Calculated properties

| Formula | Space group | System | Theory | Remark | Result | measured |
|---|---|---|---|---|---|---|
| Cs1 N4 O2 Pa3 | No. 14 | (001) surface plane | r2SCAN+rVV10 | - | surface energy 0.54 J/m2 | - |
| Ca4 Ni3 O10 | No. 12 | - | r2SCAN meta-GGA | - | net magnetic moment 0.00 μB/atom | - |
| LiCuAl | P-3m1 | - | r2SCAN meta-GGA | - | bulk modulus 70 GPa | - |
| Ba1 Cu2 Si2 | No. 139 | - | r2SCAN meta-GGA | - | formation energy -0.26 eV/atom | - |
| As1 Ta2 W2 | No. 44 | - | r2SCAN meta-GGA | - | net magnetic moment 0.00 μB/atom | - |
| Pt | - | - | r2SCAN meta-GGA | - | net magnetic moment 0.00 μB/atom | - |
| Al8 As7 Bi1 S8 Zn8 | No. 8 | - | r2SCANh | - | formation energy -0.78 eV/atom | - |
| orthorhombic perovskite NaUO3 | - | - | r2SCAN meta-GGA | - | volume 14.1 Å³/atom | volume 14.11 Å³/atom (diffraction) |
| N11 Ni34 Zn12 | No. 65 | (010) surface plane | RPBE | - | adsorption energy of COOH by RPBE -0.59 eV; adsorption energy of HCOO by RPBE -1.05 eV; adsorption energy of COOH less that of HCOO by RPBE 0.47 eV | - |
| YThBeAl2Si3 | P3m1 | - | r2SCAN meta-GGA | - | formation energy -0.48 eV/atom | - |
| ordered Ta0.5Nb0.5N | No. 44 | - | r2SCAN meta-GGA | - | volume 10.8 Å³/atom | - |
| Mg3 Se1 Te2 | No. 9 | - | HSEsol | - | volume 30.5 Å³/atom | - |
| Ga1 Te4 Y5 | No. 2 | (110) surface plane | r2SCAN meta-GGA | on (110), with the saddle 0.02 eV below the gas | barrier to splitting gaseous NH3 in r2SCAN 0.00 eV | - |
| O12 Pt1 Ti5 | No. 13 | - | r2SCAN+U | - | volume 10.4 Å³/atom | - |
| As2 Mn3 O8 | No. 14 | - | r2SCAN+U | - | bulk modulus 76 GPa | - |
| Cs1 O8 Pd2 Rh2 | No. 84 | (301) surface plane | r2SCAN meta-GGA | - | surface energy 1.16 J/m2 | - |
| Co2 Nb1 | No. 227 | - | DFT-LDA | - | shear modulus 135 GPa; Young's modulus 348 GPa | Young's modulus 290 GPa (nanoindentation) |
| Li3 O12 Sb4 | No. 2 | - | r2SCAN+rVV10 | - | formation energy -1.67 eV/atom | - |
| InAl3P4 | P-43m | - | HSE06 hybrid DFT | - | computed least direct gap 2.41 eV; computed band gap with spin-orbit coupling 2.36 eV | - |
| GaAlSb2 | R3m | - | r2SCAN+rVV10 | - | formation energy -0.22 eV/atom | - |
| Zr5Ta4C5N4 | R-3m | (01-12) surface | r2SCAN meta-GGA | - | work function 3.38 eV | - |
| Ta28O33 | Cmmm | - | r2SCAN meta-GGA | - | net magnetic moment 0.00 μB/atom | - |
| Ba2HfTe4 | Pbam | - | HSE06 hybrid DFT | - | computed least direct gap 1.05 eV; computed band gap with spin-orbit coupling 0.84 eV | - |
| KLiAgSbS4 | I-4 | (001) surface | r2SCAN+rVV10 | - | surface energy 0.43 J/m2 | - |